Calculated properties

formula & space group & system & functional & remark & result & experimental value \\
\hline
CoLiBr$_{2}$F & #12 & - & r²SCAN+U & - & magnetic moment per atom 0.00 Bohr magnetons per atom & - \\
(112)-oriented AlIr$_{4}$Fe$_{2}$Mg surface & #123 & - & r2SCAN & - & specific surface energy 2.42 J m-2 & - \\
CaMg4Te5 & C2/m & - & HSE06 & - & computed bandgap 1.56 eV & - \\
Sc7HfO4N4 & R-3m & - & r2SCAN & - & incompressibility 205 GPa & - \\
SnMg$_{2}$PBr$_{3}$ & #164 & - & r²SCAN+rVV10 & - & mass density 4.15 g/cm³; energy above the lowest-energy combination of other phases 22 meV atom⁻¹; cohesive energy per atom 3.35 eV/atom; DOS(E$_{F}$) 0.10 per eV per atom & - \\
(110)-oriented ZrScF$_{7}$ surface & #63 & - & r²SCAN+rVV10 & - & specific surface energy 0.42 J m-2 & - \\
Co$_{3}$VY & #129 & - & r2SCAN & - & ΔH$_{f}$ -0.05 eV/atom & - \\
(001)-oriented Cr$_{8}$AlScCu$_{2}$S$_{16}$ surface & #115 & - & r2SCAN & may be polar & specific surface energy 0.69 J m-2 & - \\
Ba5C2F2 & C2/m & - & r2SCAN & the magnetic order is undecided & magnetic moment per atom 0.07 Bohr magnetons per atom & - \\
CaMnHf2Se6 & P312 & - & r2SCAN & - & mass density 5.73 g/cm³; cohesive energy per atom 4.86 eV/atom & - \\
MgY$_{2}$S$_{4}$ & #119 & - & HSE06 & - & computed bandgap 1.79 eV & MgY2S4 (phase not stated): band gap 2.38 eV (monoclinic) \\
Sr$_{3}$As$_{4}$O$_{12}$I$_{2}$ & #147 & - & HSE06+D3 & - & K$_{HSE06}$ 56 GPa; shear modulus (HSE06) 32 GPa; elastic modulus E at the HSE06 level 80 GPa & - \\
RuFe & #194 & - & r2SCAN & - & energy by which the lowest altermagnetic ordering is favored over its best non-AM competitor -41.7 meV per magnetic atom & - \\
Co$_{9}$MnTa$_{6}$Si$_{2}$ & #164 & - & r2SCAN & - & incompressibility 253 GPa & - \\
RuZr$_{2}$O$_{6}$ & #14 & - & r2SCAN & - & mass density 6.14 g/cm³; energy above the lowest-energy combination of other phases 45 meV atom⁻¹; cohesive energy per atom 6.71 eV/atom; DOS(E$_{F}$) 0.17 per eV per atom & - \\
ordered FeSn$_{0.5}$Ge$_{0.5}$ & #164 & - & r2SCAN & - & mass density 7.21 g/cm³; energy above the lowest-energy combination of other phases 87 meV atom⁻¹; cohesive energy per atom 4.08 eV/atom; DOS(E$_{F}$) 0.42 per eV per atom & - \\
Sb$_{14}$B$_{19}$N$_{19}$Te$_{14}$S$_{7}$ & #143 & - & diffusion Monte Carlo on cohesion (with LDA's fixed nodes, against r²SCAN+rVV10) & - & cohesive energy correction ΔE$_{coh}$ from diffusion quantum Monte Carlo -0.19 eV/atom & - \\
BiPtAc & #194 & - & r2SCAN & - & mass density 12.17 g/cm³; energy above the lowest-energy combination of other phases 8 meV atom⁻¹; cohesive energy per atom 4.89 eV/atom; DOS(E$_{F}$) 0.16 per eV per atom & - \\
Be$_{2}$La$_{2}$GeAs & #186 & - & r2SCAN & - & ΔH$_{f}$ -0.85 eV/atom & - \\
AgNa$_{2}$SiO$_{4}$ & #129 & - & r2SCAN & - & highest magnetic moment on any atom 0.35 Bohr magnetons; spontaneous magnetization 0.00 T; ferromagnetic stabilization energy relative to the lowest competing magnetic order -55 meV per magnetic atom & - \\
Au$_{2}$PdV$_{2}$ & #12 & no spin & r2SCAN & - & mass density 13.16 g/cm³; cohesive energy per atom 4.09 eV/atom; DOS(E$_{F}$) 1.235 per eV per atom & - \\
ZrNbMn3Al & P63mc & double counting: fixed, bands: r2scan, kelvin: 600 & r²SCAN+DMFT at 600 K with a fixed double counting & - & magnetic-ion contribution to the states at the poorer edge of the DMFT gap (0 if there is no gap or a wide band sets it) 0.00 % & - \\
(01$\bar{1}$1)-oriented AgMgAcSb$_{2}$ surface & #156 & - & r²SCAN+rVV10 & may be polar & specific surface energy 0.57 J m-2 & - \\
Zn$_{4}$Pd$_{3}$Co$_{2}$ & #139 & - & r2SCAN & - & energy above the lowest-energy combination of other phases 31 meV atom⁻¹; DOS(E$_{F}$) 0.38 per eV per atom & - \\
(110)-oriented Zn$_{2}$V$_{3}$N surface & #213 & - & r2SCAN & - & work function Φ 4.26 eV & - \\
(11$\bar{2}$0)-oriented MnHfSi surface & #189 & - & r2SCAN & - & specific surface energy 2.18 J m-2 & - \\
FeBr2 & Pnma & - & r²SCAN+U+rVV10 & - & magnetic moment per atom 0.00 Bohr magnetons per atom & FeBr2 (P-3m1): saturation moment per atom 1.416 μB (in a saturating field, 4.2 K, magnetization above the metamagnetic transition at 3.15 T) \\
Pd$_{2}$FeNa & #123 & - & r2SCAN & - & magnetic moment per atom 0.00 Bohr magnetons per atom & - \\
InZn$_{2}$O$_{4}$ & #10 & - & r2SCAN & the magnetic order is undecided & magnetic moment per atom 0.05 Bohr magnetons per atom & - \\
tetragonal MnCuAs & P4/nmm & - & r2SCAN & - & magnetisation μ_0M computed with the r²SCAN functional 0.00 T & - \\
Sn$_{4}$CrNb & #22 & - & r2SCAN & - & incompressibility 78 GPa & - \\
KH2PO4 & Fdd2 & - & r2SCAN & - & incompressibility 29 GPa & KH2PO4 (tetragonal, I-42d): bulk modulus 27 GPa (298 K, Reuss value from single-crystal elastic constants) \\